Computed values

r²SCAN predicts that Na₄CaSc(PO₄)₃(01-12) surface [R3c] has a surface energy of 0.67 J/m².
r²SCAN+rVV10 predicts that Ba₄Sr₁₂LaAsS₁₆ [I4/m] has a volume of 28.7 Å³ per atom.
r²SCAN predicts that Zn₃Rh₂GeO₈ [C2/m] has a shear modulus of 70 GPa and a Young's modulus of 186 GPa.
r²SCAN predicts that Y₃AmGe₃ [R3c] has a formation energy of -0.89 eV per atom.
a Pourbaix diagram (r²SCAN, with tabulated energies of ions and oxides) gives Pt₂SnSb [Pmmn] (pH: 7, window: potential) a driving force to decompose in water at pH 7 and 1.23 V of 2.45 eV per atom, a share of its atoms other than O and H that dissolve or leave as gas at pH 7 and 1.23 V of 25 %, a volume of the solids with oxygen that it turns into at pH 7 and 1.23 V, over its own of 1.2, a lowest potential at which it is stable in water of pH 7 of -0.74 V and a highest potential at which it is stable in water of pH 7 of 0.15 V.
r²SCAN predicts that Sn3O4 [P21/c] has a theoretical band gap of 1.78 eV. As measured, Sn3O4 (phase not stated) has a band gap of 2.9 eV (approximate value).
r²SCAN predicts that Y₂TiN₂Se₂ [I4₁/acd] (face: (0 0 1)) has a mean surface energy of the equilibrium shape of 0.35 J/m², a share of the equilibrium shape on its main form of face of 75 %, a flatness of the equilibrium shape of 5.56, an elongation of the equilibrium shape of 1, a sphericity of the equilibrium shape of 0.57 and a formation energy of a 5 nm particle of -1.885 eV per atom.
r²SCAN+rVV10 predicts that ordered Cu₃Mg₁.₂Cd₀.₈SbO₆ [P-1] has a bulk modulus of 101 GPa.
r²SCAN predicts that the (01-12) surface of Mg2Ni3Ga [R-3m] (no spin) has a work function of 4.11 eV.
r²SCAN+rVV10 predicts that Ge(SO₄)(SeO₃) [P-3] has a magnetic moment of 0.00 μB per atom.
r²SCANh gives RaCu₁₆Hg₇Ge₈S₃₂ [P-42m] a volume of 20.2 Å³ per atom.
r²SCAN predicts that D023 TiAl₃(114) surface has a surface energy of 1.46 J/m².